crystal	space group	method	remark	result	measured
Zn<sub>2</sub>VO<sub>4</sub>	Imma, orthorhombic	r²SCAN	-	largest atomic moment 0.77 μB; magnetisation 0.00 T; lead of parallel spins over the best other order -16 meV per magnetic atom	-
Ba<sub>6</sub>Ni<sub>5</sub>O<sub>15</sub>	R32, rhombohedral	r²SCAN	the magnetic order is undecided	largest atomic moment 1.62 μB; magnetisation 0.06 T; lead of parallel spins over the best other order 0.0 meV per magnetic atom	-
KCaV<sub>2</sub>F<sub>9</sub>	C222<sub>1</sub>, orthorhombic	r2SCAN+U	the magnetic order is undecided	largest atomic moment 1.51 μB; magnetisation 0.00 T; lead of parallel spins over the best other order -2 meV per magnetic atom	-
Fe<sub>2</sub>TeO<sub>6</sub>	P4<sub>2</sub>/mnm, tetragonal	r²SCAN	-	largest atomic moment 3.90 μB; magnetisation 0.00 T; lead of parallel spins over the best other order -128 meV per magnetic atom	ordered moment = 4.19 μB (for Fe, 4.2 K)
MgCoZn	Imma, orthorhombic	r²SCAN	the magnetic order is undecided	largest atomic moment 1.40 μB; magnetisation 0.30 T; size of the spin polarisation at Fermi level 15 %; lead of parallel spins over the best other order -1 meV per magnetic atom	-
MgCr<sub>2</sub>B<sub>6</sub>	Immm, orthorhombic	r²SCAN	-	largest atomic moment 0.94 μB; magnetisation 0.00 T; size of the spin polarisation at Fermi level 0.00 %; lead of parallel spins over the best other order -11 meV per magnetic atom	-
ZrVO<sub>3</sub>	R3c, rhombohedral	r2SCAN+U	-	largest atomic moment 2.12 μB; magnetisation 0.00 T; lead of parallel spins over the best other order -51 meV per magnetic atom	-
NiSn(BO3)2	R-3	r2SCAN+U	the magnetic order is undecided	largest atomic moment 1.74 μB; magnetisation 0.25 T; lead of parallel spins over the best other order 0.0 meV per magnetic atom	-
Ni6ZnSb	Fm-3m	r²SCAN	-	largest atomic moment 0.25 μB; magnetisation 0.15 T; size of the spin polarisation at Fermi level 44 %; lead of parallel spins over the best other order 10 meV per magnetic atom	-
Sr2CaCu6(BO3)6	C2	r2SCAN+U	-	largest atomic moment 0.68 μB; magnetisation 0.00 T; lead of parallel spins over the best other order -10 meV per magnetic atom	-
LiGdTe2	R-3m	r²SCAN	the magnetic order is undecided	largest atomic moment 7.02 μB; magnetisation 0.69 T; lead of parallel spins over the best other order -1 meV per magnetic atom	-
CaCoP<sub>2</sub>O<sub>7</sub>	P-1, triclinic	r2SCAN+U	-	largest atomic moment 2.64 μB; magnetisation 0.00 T; lead of parallel spins over the best other order -1.6 meV per magnetic atom	-
Li<sub>4</sub>SrGa	Pmma, orthorhombic	r²SCAN	the magnetic order is undecided	largest atomic moment 0.08 μB; magnetisation 0.03 T; size of the spin polarisation at Fermi level 14 %	-
Mn<sub>6</sub>Co<sub>5</sub>Ge	P3m1, trigonal	r²SCAN	-	largest atomic moment 3.25 μB; magnetisation 1.54 T; size of the spin polarisation at Fermi level 100 %; lead of parallel spins over the best other order -73 meV per magnetic atom	-
Ca6YMnB6O18	P-1, #2	r2SCAN+U	the magnetic order is undecided	largest atomic moment 3.35 μB; magnetisation 0.13 T; lead of parallel spins over the best other order -1 meV per magnetic atom	-
NiPtF<sub>6</sub>	R-3, rhombohedral	r²SCAN	the magnetic order is undecided	largest atomic moment 1.70 μB; magnetisation 0.25 T; lead of parallel spins over the best other order 5 meV per magnetic atom	saturation moment per atom = 0.136 μB (LiSbF6 type, 4.2 K, magnetization vs 1/H)
ScNbSi	Pnma, orthorhombic	r²SCAN	the magnetic order is undecided	largest atomic moment 0.18 μB; magnetisation 0.12 T; size of the spin polarisation at Fermi level 16 %; lead of parallel spins over the best other order 0.0 meV per magnetic atom	-
Ni<sub>5</sub>Rh<sub>4</sub>	I4/mmm, tetragonal	PBEsol	-	largest atomic moment 0.64 μB; magnetisation 0.47 T; size of the spin polarisation at Fermi level 12 %; lead of parallel spins over the best other order 9 meV per magnetic atom	-
Ni<sub>2</sub>TiO<sub>4</sub>	Cmmm, orthorhombic	r²SCAN	-	largest atomic moment 1.58 μB; magnetisation 0.00 T; lead of parallel spins over the best other order -151 meV per magnetic atom	-
SrFeSbO<sub>5</sub>	C2/c, monoclinic	r²SCAN	-	largest atomic moment 3.68 μB; magnetisation 0.00 T; lead of parallel spins over the best other order -28 meV per magnetic atom	-
Cu<sub>4</sub>O<sub>3</sub>	I4<sub>1</sub>/amd, tetragonal	r²SCAN	-	largest atomic moment 0.57 μB; magnetisation 0.00 T; lead of parallel spins over the best other order -30 meV per magnetic atom	ordered moment = 0.46 μB (single crystal, for Cu, single-crystal neutron diffraction)
Cs2TlCaBr6	Fm-3m	r2SCAN+rVV10	-	largest atomic moment 0.25 μB; magnetisation 0.00 T; lead of parallel spins over the best other order -14 meV per magnetic atom	-
Mg<sub>2</sub>VO<sub>3</sub>	P-3m1, trigonal	r²SCAN	-	largest atomic moment 2.09 μB; magnetisation 0.00 T; lead of parallel spins over the best other order -357 meV per magnetic atom	-
Ti2VMo2	R-3m	r²SCAN	the magnetic order is undecided	largest atomic moment 0.31 μB; magnetisation 0.09 T; size of the spin polarisation at Fermi level 0.00 %; lead of parallel spins over the best other order -3 meV per magnetic atom	-
MoCr<sub>7</sub>	R-3m, rhombohedral	r²SCAN	-	largest atomic moment 2.50 μB; magnetisation 0.00 T; size of the spin polarisation at Fermi level 0.00 %; lead of parallel spins over the best other order -257 meV per magnetic atom	-
Pu<sub>2</sub>Mo<sub>2</sub>C<sub>3</sub>	C2/m, monoclinic	r²SCAN	-	largest atomic moment 4.15 μB; magnetisation 0.00 T; size of the spin polarisation at Fermi level 0.00 %; lead of parallel spins over the best other order -15 meV per magnetic atom	-
Fe<sub>3</sub>Ni<sub>12</sub>Zn	P4/mmm, tetragonal	r²SCAN	-	largest atomic moment 3.17 μB; magnetisation 1.14 T; size of the spin polarisation at Fermi level 40 %; lead of parallel spins over the best other order 11 meV per magnetic atom	-
Sr2IrO4	I4/mmm	r²SCAN	the magnetic order is undecided	largest atomic moment 0.42 μB; magnetisation 0.11 T; size of the spin polarisation at Fermi level 64 %; lead of parallel spins over the best other order 0.0 meV per magnetic atom	Sr2IrO4 (I41/acd): saturation moment per atom = 0.02 μB (weak ferromagnetic moment from spin canting, approximate); Sr2IrO4 (tetragonal layered perovskite, I41/acd): ordered moment = 0.208 μB (single crystal, for Ir, 4 K, single-crystal neutron diffraction)
LiEuSn	Pnma	r²SCAN	-	largest atomic moment 6.83 μB; magnetisation 0.00 T; size of the spin polarisation at Fermi level 0.00 %; lead of parallel spins over the best other order -25 meV per magnetic atom	-
ScNb2O6	P21/c	r²SCAN	the magnetic order is undecided	largest atomic moment 0.22 μB; magnetisation 0.10 T; size of the spin polarisation at Fermi level 70 %; lead of parallel spins over the best other order 2 meV per magnetic atom	-
BiMoO<sub>4</sub>	Pnna, orthorhombic	vdW-DF3-opt2	the magnetic order is undecided	largest atomic moment 0.28 μB; magnetisation 0.00 T; size of the spin polarisation at Fermi level 0.00 %; lead of parallel spins over the best other order -4 meV per magnetic atom	-
Ba5V5O14	P-3m1	r²SCAN	-	largest atomic moment 1.66 μB; magnetisation 0.03 T; lead of parallel spins over the best other order -4 meV per magnetic atom	-